Within MACE-MPA-0 (machine-learned potential), TaNbCN in R3m is found to have an atomic volume of 11 Å³/atom.

LuNi2Ge2 in I4/mmm was studied in PBE, where its enthalpy of formation equals -0.6 eV/atom.

AgCuS in Cmcm (biaxial ε∥ = +2.25%, (100) plane) was studied in PBEsol, where its atomic volume equals 18 Å³/atom. Experiment gives unstrained AgCuS (Cmcm) a volume of 18.00 Å³/atom (diffraction).

TiCuAl₂ in R3m was studied in PET-OMat-S (machine-learned potential) (remark: without LO-TO splitting), where its highest Γ-point phonon frequency equals 334 cm⁻¹.